When Li3Ag (No. 65) is calculated with r²SCAN, the DOS near EF (about ±0.2 eV) is 0.370 states/eV per atom, the average electron speed at the Fermi level is 7.911 10⁵ m/s, the Drude ħω_p (rms average over x, y and z) is 6.891 eV and the direction-averaged resistivity scaling figure of merit (ρ0λ) is 9.903 10⁻¹⁶ Ω m². We ran r²SCAN on Rb2MgCdAs2 (No. 115) and found that its lowest Γ-point phonon frequency excluding acoustic modes (imaginary reported as negative) is 68.67 cm⁻¹, its lattice thermal conductivity (κxx + κyy + κzz)/3 at 300 K is 2.431 W/m·K, its 300 K lattice thermal conductivity (LTC) transverse to the c axis is 3.130 W/m·K, its lattice contribution to the c-axis thermal conductivity at 300 K is 1.034 W/m·K and its Tr(κL)/3 at 300 K with zero isotopic mass variance is 2.449 W/m·K. We ran r²SCAN on ScAgAl (No. 38) and found that its DOS near EF (about ±0.4 eV) is 0.636 states/eV per atom and its highest zone-center phonon frequency of the computed cell is 305.8 cm⁻¹. When Nb6Cu3Ag (Amm2) (-2.25% biaxial strain in the (010) plane, other dimensions held) is calculated with PBEsol (remark: without LO-TO splitting), the highest optical phonon frequency at Γ is 270 cm⁻¹. We ran PBEsol on RbMgScCl6 (No. 149) and found that its Hill shear modulus is 7.76 GPa, its Hill Young's modulus EH is 20.30 GPa, its elastic stiffness c11 is 37.66 GPa, its elastic stiffness c12 is 16.25 GPa and its elastic stiffness c13 is 11.60 GPa. We ran PBEsol on Fe3Ge (No. 223) and found that its volume is 11.7 A^3/atom. Experimentally, Fe3Ge (P63/mmc) has a volume of 12.21 Å³/atom (diffraction). We ran PBEsol on Ni4CuAgAl6 (No. 12) (lattice parameters set to Ti4CuAgAl6 values) and found that its lowest Γ-point phonon frequency excluding acoustic modes (imaginary reported as negative) is -68.11 cm⁻¹. When RbC (No. 71) is calculated with RPA@r²SCAN, the heat of formation is 0.10 eV atom⁻¹. When ZrSn2S5Se (No. 156) (-1.6% biaxial strain parallel to (0001)) is calculated with HSE06+D3(BJ), the lowest Γ-point phonon frequency excluding acoustic modes (imaginary reported as negative) is 26.37 cm⁻¹. We ran r²SCAN on Ti2Zn2C (No. 166) and found that its DOS near EF (about ±0.2 eV) is 0.373 states/eV per atom, its Drude ħω_p (rms average over x, y and z) is 3.276 eV, its unscreened plasma energy in the basal plane is 3.626 eV, its ħω_p,c is 2.430 eV, its direction-averaged resistivity scaling figure of merit (ρ0λ) is 18.94 10⁻¹⁶ Ω m² and its ρ0λ within the basal plane is 16.02 10⁻¹⁶ Ω m². We ran HSE06 on LaAuO2 (R-3m) and found that its computed lowest direct bandgap is 3.805 eV. We ran LDA on Y2ZrC2N (No. 12) (remark: doubtful: it includes the strain energy of another functional's geometry) and found that its heat of formation is -0.91 eV atom⁻¹. We ran rigid-ion Morse (force field) on Ca4ZnO5 (No. 79) (shear strain of +5.4% between the [001] and [110] directions) (remark: without LO-TO splitting) and found that its highest optical phonon frequency at Γ is 564 cm⁻¹. When Rb2PdSe2 (Immm) is calculated with HSE06, the computed bandgap energy is 1.81 eV. When wolframite-type ZnMoO4 is calculated with HSE06, the computed lowest direct bandgap is 3.552 eV. In experiments on it, the band gap is 3.22 eV (wolframite). We ran PET-OMat-S (machine-learned potential) on Mg4TeSe3 (No. 221) (-2% biaxial strain parallel to (111)) and found that its volume is 21.8 A^3/atom.